{"compound": "tetragonal Mo2B", "space_group": "I4/mcm", "method": "RPBE//rev-vdW-DF2", "remark": "not checked against measurements", "formation energy per atom [eV/atom]": -0.3, "expt.": "formation enthalpy = -25.5 kcal/mol, or -0.369 eV/atom (298 K)"}
{"compound": "tetragonal AlN2Ti", "space_group": "No. 141", "system": "alloy with ordered site occupancies", "method": "optB86b-vdW on r2SCAN geometries", "formation energy per atom [eV/atom]": -1.5}
{"compound": "alpha-divanadium carbide", "method": "RPBE//rev-vdW-DF2", "remark": "not checked against measurements", "formation energy per atom [eV/atom]": -0.5, "expt.": "V2C (phase not stated): formation enthalpy = -147.5 kJ/mol, or -0.5096 eV/atom (298 K)"}
{"compound": "tetragonal dititanium nitride (Ti2N)", "space_group": "No. 136", "method": "RPBE on r2SCAN geometries", "formation energy per atom [eV/atom]": -1.2, "expt.": "formation enthalpy = -397.4 kJ/mol, or -1.373 eV/atom (handbook value quoted as experimental)"}
{"compound": "tetragonal B2V3", "space_group": "No. 127", "method": "r2SCAN+rVV10//rev-vdW-DF2", "remark": "not checked against measurements", "formation energy per atom [eV/atom]": -0.8, "expt.": "formation enthalpy = -72.6 kcal/mol (298 K)"}
{"compound": "VCl5", "space_group": "P-1", "method": "optB88-vdW//rev-vdW-DF2", "remark": "not checked against measurements; has imaginary modes", "formation energy per atom [eV/atom]": -1.2}
{"compound": "hexagonal niobium nitride (NbN)", "space_group": "No. 187", "method": "PBEsol on r2SCAN geometries", "formation energy per atom [eV/atom]": -1.3, "expt.": "NbN (phase not stated): formation enthalpy = -237.7 kJ/mol (298 K)"}
{"compound": "cubic zirconium carbide (ZrC)", "space_group": "No. 225", "method": "r2SCAN+rVV10 on rescaled r2SCAN geometries", "formation energy per atom [eV/atom]": -1.1, "expt.": "formation enthalpy = -48.5 kcal/mol (298 K)"}
{"compound": "MnP-type iridium monosilicide", "space_group": "No. 62", "method": "RPA@PBEsol//rev-vdW-DF2", "remark": "not checked against measurements", "formation energy per atom [eV/atom]": -0.7, "expt.": "formation enthalpy = -134 kJ/mol (298 K)"}
{"compound": "orthorhombic molybdenum diphosphide (MoP2)", "space_group": "No. 36", "method": "r2SCAN+rVV10//rev-vdW-DF2", "remark": "not checked against measurements", "formation energy per atom (from solid Mo and black phosphorus) [eV/atom]": -0.6}
{"compound": "orthorhombic Al3Zr2", "space_group": "No. 43", "method": "optB88-vdW//rev-vdW-DF2", "formation energy per atom [eV/atom]": -0.5, "expt.": "formation enthalpy = -270 kJ/mol (Knudsen effusion)"}
{"compound": "hexagonal B3Ru2", "space_group": "No. 194", "method": "r2SCAN+rVV10//rev-vdW-DF2", "remark": "not checked against measurements", "formation energy per atom [eV/atom]": -0.4}
{"compound": "MnP-type palladium monosilicide", "method": "r2SCAN+rVV10//rev-vdW-DF2", "remark": "counts from a falsely ferromagnetic state of an element", "formation energy per atom [eV/atom]": -0.5, "expt.": "formation enthalpy = -57.7 kJ/mol, or -0.299 eV/atom (298 K)"}
{"compound": "orthorhombic cobalt monophosphide", "method": "rev-vdW-DF2", "remark": "not checked against measurements", "formation energy per atom (from solid Co and black phosphorus) [eV/atom]": -0.6}
{"compound": "cubic niobium monoxide (NbO)", "space_group": "No. 221", "method": "optB88-vdW//rev-vdW-DF2", "remark": "not checked against measurements; has imaginary modes", "formation energy per atom [eV/atom]": -2.2, "expt.": "formation enthalpy = -97.2 kcal/mol, or -2.11 eV/atom"}
{"compound": "hexagonal B3Rh7", "space_group": "No. 186", "method": "RPBE//rev-vdW-DF2", "remark": "not checked against measurements", "formation energy per atom [eV/atom]": -0.3}
{"compound": "Cu3N", "space_group": "Pm-3m", "method": "rev-vdW-DF2", "remark": "not checked against measurements", "formation energy per atom [eV/atom]": 0.3, "expt.": "formation enthalpy = 17.78 kcal/mol, or 0.1928 eV/atom (298 K)"}
{"compound": "rhombohedral P3Pd7", "space_group": "No. 148", "method": "RPBE//rev-vdW-DF2", "remark": "not checked against measurements; counts from a falsely ferromagnetic state of an element", "formation energy per atom (from solid Pd and black phosphorus) [eV/atom]": -0.5}
{"compound": "palladinite (palladium oxide)", "method": "r2SCAN+rVV10//rev-vdW-DF2", "remark": "not checked against measurements; counts from a falsely ferromagnetic state of an element", "formation energy per atom [eV/atom]": -0.6, "expt.": "formation enthalpy = -112.6 kJ/mol (298 K)"}
{"compound": "Ta2C", "space_group": "P-3m1", "method": "PBEsol on r2SCAN geometries", "formation energy per atom (against diamond) [eV/atom]": -0.7}
{"compound": "α2-trititanium aluminide", "method": "r2SCAN+rVV10//rev-vdW-DF2", "formation energy per atom [eV/atom]": -0.3, "expt.": "formation enthalpy = -96 kJ/mol"}
{"compound": "rock-salt zirconium nitride", "method": "r2SCAN+rVV10//rev-vdW-DF2", "remark": "not checked against measurements", "formation energy per atom [eV/atom]": -2.0, "expt.": "formation enthalpy = -366 kJ/mol (cubic)"}
{"compound": "cubic Al2Pd", "space_group": "No. 225", "method": "rev-vdW-DF2", "remark": "counts from a falsely ferromagnetic state of an element", "formation energy per atom [eV/atom]": -0.6}
{"compound": "rock-salt ScN", "space_group": "Fm-3m", "method": "RPBE//rev-vdW-DF2", "remark": "not checked against measurements", "formation energy per atom [eV/atom]": -1.7, "expt.": "formation enthalpy = -75 kcal/mol (298 K)"}
{"compound": "CsCl-type rhodium aluminide", "method": "r2SCAN+rVV10//rev-vdW-DF2", "formation energy per atom [eV/atom]": -1.2, "expt.": "formation enthalpy = -212.7 kJ/mol (powder, direct synthesis calorimetry)"}
{"compound": "L12 scandium trialuminide", "method": "r2SCAN+rVV10//rev-vdW-DF2 in VASP", "remark": "counts from a magnetic state of an element, which rev-vdW-DF2 finds nonmagnetic", "formation energy per atom [eV/atom]": -0.5, "expt.": "formation enthalpy = -174 kJ/mol (L12 ordered cubic, 300 K)"}
{"compound": "beta-nickel hydride", "method": "r2SCAN+rVV10//rev-vdW-DF2", "remark": "not checked against measurements", "formation energy per atom [eV/atom]": 0.0, "expt.": "formation enthalpy = -4.4 kJ/mol"}
{"compound": "hexagonal B4Rh5", "space_group": "No. 194", "method": "optB88-vdW//rev-vdW-DF2", "remark": "not checked against measurements; has imaginary modes", "formation energy per atom [eV/atom]": -0.3}
{"compound": "hexagonal tungsten tetraboride (WB4)", "space_group": "No. 194", "method": "rev-vdW-DF2", "remark": "not checked against measurements", "formation energy per atom [eV/atom]": -0.2}
{"compound": "Th2S3-type titanium(III) oxide", "method": "rev-vdW-DF2", "remark": "not checked against measurements", "formation energy per atom [eV/atom]": -3.1, "expt.": "Ti2O3 (R-3c): formation enthalpy = -1518 kJ/mol (298 K)"}
{"compound": "Pd9Si2", "space_group": "Pnma", "method": "rev-vdW-DF2", "remark": "counts from a falsely ferromagnetic state of an element", "formation energy per atom [eV/atom]": -0.4}
{"compound": "hexagonal titanium phosphide (TiP)", "space_group": "No. 194", "method": "RPBE//rev-vdW-DF2", "remark": "not checked against measurements", "formation energy per atom (from solid Ti and black phosphorus) [eV/atom]": -1.2}